Computed values

monoclinic NbVO5 (Cm), substitutional Sn impurity at the Nb site, 1/4 substitution
functional: GGA-PBEsol
substitution energy: 5.92 eV

monoclinic AlTaO4(100) surface (C2/m), 5.8 Å slab
functional: HSE06@PBE
theoretical Eg^dir: 6.354 eV

tetragonal BaCu2As2(101) surface (I4/mmm), 11.8 Å slab
functional: optB88-vdW
density of states within about 0.2 eV of the Fermi energy: 0.482 states/eV per atom

SbBr3 (C2/m), sheet, 1 layer
functional: PBEsol+D3(BJ)
remark: doubtful: it includes the strain energy of another functional's geometry
formation energy from the elements: -0.79 eV per atom

orthorhombic KNaTe(001) surface (Pnma), 9.2 Å slab
functional: HSE06@PBE
IP: 3.96 eV

monoclinic GeSiO4(001) surface (P21), 14.1 Å slab
functional: GGA-PBEsol
theoretical Eg: 2.85 eV

β-HgS (F-43m), (110) surface, 10.4 Å film
functional: WC
theoretical Eg: 0.77 eV
measured: HgS (F-43m): optical gap 0.54 eV (film, absorption edge from transmission and reflection)

hexagonal TaN (P63/mmc)
functional: vdW-DF-C09
density of states within about 0.2 eV of the Fermi energy: 0.256 states/eV per atom

trigonal SnSi5(11-20) surface (P3m1), hydrogen-terminated film, 4.0 Å thick
functional: PW91
theoretical Eg^dir: 2.069 eV

GeO2 (I41/amd), (001) surface, 9.1 Å film
functional: PET-OMAD-S (machine-learned potential)
surface energy per unit area: 1.83 J/m²

tetragonal YOI (P4/nmm), sheet, 1L
functional: PBE+D3(BJ)
IP: 6.24 eV

BaGa2As2 (P21/c), (010) surface, 5.1 Å film
functional: PET-MAD-S 1.6+D3(BJ) (machine-learned potential)
surface energy per unit area: 0.82 J/m²

monoclinic B2PN (Cm)
functional: r²SCAN
theoretical Eg: 1.42 eV

AgCl, (001) film, slab thickness of about 11 Å
functional: LDA
IP: 5.86 eV

TiMoN2 (P-6m2), (11-20) surface, 7.0 Å film
functional: RPBE
vacuum work function: 3.09 eV

hexagonal TaMo3S8 (P-6m2), neutral interstitial H atom, 36-atom simulation cell
functional: vdW-DF-cx
density of states within about 0.4 eV of the Fermi energy: 0.287 states/eV per atom

trigonal NbTiAl10 (P312)
functional: LDA
density of states within about 0.4 eV of the Fermi energy: 0.617 states/eV per atom

wurtzite InP (P63mc)
functional: LDA
volume per atom: 24.9 Å³/atom
measured: InP (F-43m): volume 25.03 Å³/atom (diffraction)

1T-SnSe2 (P-3m1), sheet, 5 layers
functional: LDA
reciprocal of the direction-averaged inverse hole effective mass: 1.087 m_e

HfZrO4 (Pc), F substituting for O (site 4 of 4), 12.5% F
functional: WC
remark: doubtful
net spin magnetization integrated over the cell: 0.216 μ_B
maximum atom-resolved spin moment: 0.050 μ_B

SnGe3Te4 (Cm)
functional: PET-OMAD-S (machine-learned potential)
volume per atom: 27.2 Å³/atom

rock-salt YN(110) surface, 8.6 Å slab
functional: HSE
E_vac − E_CBM: 2.29 eV

hexagonal Mo3CrN4 (P-6m2)
functional: GGA-PBE
remark: doubtful; without LO-TO splitting
highest phonon wavenumber at q = 0 (without LO–TO splitting): 604 cm⁻¹

rhombohedral Zn2SnGeO6 (R3), neutral Ge vacancy, relative to the pure elements, supercell of 40 atoms
functional: MACE-MPA-0+D3(BJ) (machine-learned potential)
formation enthalpy: 9.77 eV